{"compound": "CsCl-type LaAg", "method": "DFT (PBE)", "V/N [Å^3/atom]": 28.2, "experiment": "volume 26.58 Å³/atom (diffraction)"}
{"compound": "gamma-Cu3Sn", "space_group": "#225", "method": "MACE-MPA-0 (machine-learned potential)", "V/N [Å^3/atom]": 14.5, "experiment": "Cu3Sn (Cmcm): volume 14.29 Å³/atom (293 K, diffraction)"}
{"compound": "TiMnCo", "space_group": "Imma", "method": "SevenNet-0 (machine-learned potential)", "V/N [Å^3/atom]": 12.3}
{"compound": "L12 ScIn3", "method": "r2SCAN+SOC", "remark": "doubtful", "⟨vF⟩ [10⁵ m/s]": 6.041}
{"compound": "monoclinic silicon pyrophosphate (SiP2O7)", "space_group": "#14", "method": "DFT (PBEsol)", "calculated minimum direct band gap [eV]": 5.212}
{"compound": "SrSc2NbO6", "space_group": "R32", "method": "r2SCAN meta-GGA", "Fermi-level density of states [states/eV per atom]": 0.523}
{"compound": "rhombohedral InGa2AlO6", "space_group": "#146", "system": "23% unlike-species pairs, R3 ordering", "method": "MACE-MPA-0+D3(BJ) (machine-learned potential)", "V/N [Å^3/atom]": 10.2}
{"compound": "rhombohedral Hf7CN6", "space_group": "#166", "system": "under biaxial strain of +2% in the (0001) plane", "method": "r2SCAN meta-GGA", "mean density of states in a window of roughly ±0.4 eV centred on EF [states/eV per atom]": 0.281, "E_strained − E_unstrained [meV/atom]": 14.18, "average in-plane stress (tensile positive) [GPa]": 9.808}
{"compound": "tetragonal LaInV2O8", "space_group": "#119", "method": "GW (G0W0 from PBE)", "calculated minimum direct band gap [eV]": 4.073}
{"compound": "cubic CsLiTa2O6", "space_group": "#225", "method": "r2SCAN meta-GGA", "calculated band gap [eV]": 2.56}
{"compound": "orthorhombic HfZr2TiN4", "space_group": "#65", "method": "r2SCAN meta-GGA", "mean density of states in a window of roughly ±0.4 eV centred on EF [states/eV per atom]": 0.365}
{"compound": "rhombohedral KLiNb2O6", "space_group": "#146", "method": "DFT (PBE)", "calculated minimum direct band gap [eV]": 2.673}
{"compound": "β-Si3N4", "space_group": "P63/m", "system": "started as P63", "method": "DFT (PBE)", "V/N [Å^3/atom]": 10.6, "experiment": "volume 10.40 Å³/atom (295 K, diffraction)"}
{"compound": "rhombohedral Ge3Si2", "space_group": "#160", "system": "under biaxial strain of +3% in the (100) plane", "method": "HSE06 hybrid DFT", "remark": "doubtful: the step to a band edge, which was taken from another method's bands, may not hold here", "calculated band gap [eV]": 0.39, "experiment": "Si0.4Ge0.6 (alloy, amorphous): optical gap 1.53 eV (film, hydrogenated (about 10 at.% H), E04 gap (absorption 10^4 cm-1), photothermal deflection spectroscopy)"}
{"compound": "rock-salt aluminum nitride", "method": "DFT (PBEsol)", "mass density [g/cc]": 4.118, "average nearest-neighbor distance [Å]": 2.022, "a [Å]": 4.044, "minimum pair distance r_min around Al sites [Å]": 2.022, "experiment": "a = 4.045 Å (powder); AlN (point group 6mm, P63mc): density 3.26 g/cm³"}
{"compound": "V-phase Nb4Ni4Si7", "method": "DFT (PBE)", "V/N [Å^3/atom]": 13.4}